We ran PBEsol+D3(BJ) on Mg3SSe2 in Immm and found that its formation energy is -1.5 eV per atom. When monoclinic Zr3Ti6CN2 in C2/m, no. 12 (biaxial ε_∥ = +0.8%, (001) plane) is calculated with r2SCAN+SOC, the DOS near E_F (about ±0.4 eV) is 0.657 states/eV per atom, the strain energy per atom is 1.786 meV atom⁻¹ and the mean in-plane stress (negative in compression) is 2.267 GPa. We ran rVV10 on trigonal Ta2WSnS8 in P3m1, no. 156 and found that its average volume per atom is 20 Å^3/atom. We ran DFT (r2SCAN) on orthorhombic ordered Ge0.3Si0.7 in Imm2, no. 44 (-0.5% uniaxial deformation along [010]) and found that its average volume per atom is 21 Å^3/atom. We ran hybrid DFT (HSE06) on rhombohedral InGa4PAs4 in R3m, no. 160 and found that its calculated energy band gap is 0.8 eV. We ran DFT (r2SCAN) on monoclinic ScSeO3Cl in P2_1/m, no. 11 and found that its direction-averaged optical dielectric constant is 3.461 and its direction-averaged n(0) is 1.860. We ran DFT (r2SCAN) on trigonal ordered Sn0.125Ge0.75Si0.125 in P3m1, no. 156 (at 1.5 gigapascals) and found that its volumetric change is -2.068 %. We ran DFT-PBEsol on beta-MoB (biaxial ε_∥ = +0.8%, (001) plane) (remark: without LO-TO splitting) and found that its highest-frequency Γ mode without LO–TO splitting is 710 cm⁻¹. When Pd2Si (P-62m) is measured, the volume is 13.94 Å³/atom (diffraction). We ran DFT-PBEsol on tetragonal Pd2Si in P4/nmm, no. 129 and found that its average volume per atom is 14 Å^3/atom. We ran vdW-DF-cx on trigonal TiV2S4Se2 in P-3m1, no. 164 and found that its magnetic moment per atom is 0.2 μ_B/atom. When tetragonal PdCuZnAl in P4mm, no. 99 is calculated with SCAN, the formation energy is -0.5 eV per atom. In the lab, unstrained InS (Pnnm) shows an electron mobility of 50 cm²/(V s) (single crystal, 295 K, Hall mobility, Hall effect). We ran PBEsol on HSE06 bands with spin–orbit coupling on rhombohedral InS in R3m, no. 160 (biaxial ε_∥ = -2.4%, (0001) plane) and found that its electron mobility averaged over all directions at room temperature is 567.3 cm²/Vs, its average electron mobility in the strained plane at room temperature is 499.0 cm²/Vs, its cross-plane electron mobility (normal to the strained plane, 300 K) is 703.8 cm²/Vs, its isotropically averaged hole mobility (T = 300 K) is 52.41 cm²/Vs, its mean μ_p within the strained plane at room temperature is 12.41 cm²/Vs and its mobility of holes along the normal to the strained plane at room temperature is 132.4 cm²/Vs. We ran DFT-PBEsol on tetragonal CsRbGeBr4 in I4mm, no. 107 and found that its average volume per atom is 37 Å^3/atom. We ran WC on Cs2RbBi3Te2SSe3 in P1 (remark: doubtful) and found that its hole effective mass (harmonic mean over directions) is 0.847 mₑ. We ran SevenNet-0 (machine-learned potential) on Na3AuO in Pm-3m (remark: without LO-TO splitting) and found that its highest-frequency Γ mode without LO–TO splitting is 329 cm⁻¹. We ran MACE-MPA-0 (machine-learned potential) on trigonal Cu3Ir4Ge2 in P-3m1, no. 164 and found that its average volume per atom is 14 Å^3/atom. We ran AM05 on hexagonal SrPtAs in P6_3/mmc, no. 194 and found that its formation energy is -1.0 eV per atom. We ran DFT-PBEsol on LaPd2Al in R-3m (remark: without LO-TO splitting) and found that its highest-frequency Γ mode without LO–TO splitting is 297 cm⁻¹. We ran hybrid DFT (HSE06) on CsLiCd3O4 in Cm and found that its formation energy is -1.2 eV per atom. When orthorhombic CaSiN2 in Cmce, no. 64 is calculated with DFT-PBEsol, the formation energy is -1.3 eV per atom. We ran PET-OMat-S (machine-learned potential) on Ta3W2Mo in Cmmm and found that its G_H is 76.45 GPa, its VRH Young's modulus is 206.7 GPa, its maximum zone-centre phonon frequency ω_max of the modelled cell is 216.9 cm⁻¹, its formation energy referenced to the Cmmm phases of W5Mo and Ta5Mo is -102.2 meV atom⁻¹, its Poisson's ratio (Voigt–Reuss–Hill average) is 0.352 and its polycrystalline longitudinal sound velocity is 4.518 km s⁻¹. When hexagonal Sc2GeTe in P6_3/mmc, no. 194 is calculated with MACE-MPA-0 (machine-learned potential), the elastic constant C44 is 57.21 GPa, the Poisson's ratio (Voigt–Reuss–Hill average) is 0.224, the polycrystalline longitudinal sound velocity is 4.938 km s⁻¹, the transverse sound velocity v_t of the polycrystalline aggregate is 2.946 km s⁻¹ and the θ_D^el is 339.4 K. When rock salt TiN (biaxial ε_∥ = -1.2%, (111) plane) is calculated with LAK, the DOS near E_F (about ±0.2 eV) is 0.417 states/eV per atom, the mean carrier speed at the Fermi energy is 7.134 10⁵ m/s, the strain energy per atom is 4.821 meV atom⁻¹ and the mean in-plane stress (negative in compression) is -7.375 GPa. When Sc2ZrNbGe2 in P-4m2 is calculated with LAK, the average volume per atom is 21 Å^3/atom.